PW91 predicts that the Hf1 Li2 N2 (10-11) surface in P-3m1, trigonal (d_slab = 10.0 Å) has an ionization energy of 3.13 eV.

PBE gives the B1 Ca3 N3 (110) surface in P4/mmm, tetragonal (d_slab = 5.1 Å) an ionization energy of 2.92 eV.

PBE+D3 gives the K1 Sb1 (010) surface in P21/c, monoclinic (d_slab = 7.1 Å) an ionization energy of 3.13 eV.

LDA predicts that a sheet of α-germanium monosulfide (1L nanosheet) has an ionization energy of 5.37 eV. In the lab, GeS (orthorhombic (GeS-type, Pnma)) shows an ionisation energy of 5.7 eV (photoemission).

HSE06@PBE gives the (11-20) surface of Ge5Si in P3m1 (8.1 Å film, hydrogen-capped) an ionization energy of 4.88 eV.

PBE0@PBE gives the hexagonal diamond silicon (10-10) surface in P63/mmc, hexagonal (10.0 Å thick hydrogen-passivated film) (remark: doubtful: differences from other cells or methods may come from unequal k-meshes, smearings or other settings) an ionization energy of 5.29 eV.

SCAN gives the fluorite-type strontium chloride (110) surface in Fm-3m, cubic (d_slab = 22.0 Å) an ionization energy of 6.47 eV.

r²SCAN+D3(BJ)-ATM gives the scheelite thorium germanate (001) surface (d_slab = 14.3 Å) an ionization energy of 7.04 eV.

revPBE gives the (010) surface plane of HfTiO4 (hafnium titanate) in P21212, orthorhombic (d_slab = 7.6 Å) an ionization energy of 6.17 eV.

PW91 gives the Ge1 Si3 Sn2 (010) surface in Imm2, orthorhombic (8.3 Å thick hydrogen-passivated film) an ionization energy of 4.36 eV.

HSE06@PBE predicts that the As1 Be1 Li1 (100) surface in P4/nmm, tetragonal (d_slab = 7.5 Å) has an ionization energy of 4.45 eV.

LDA gives a sheet of SiAs (silicon arsenide) an ionization energy of 5.46 eV.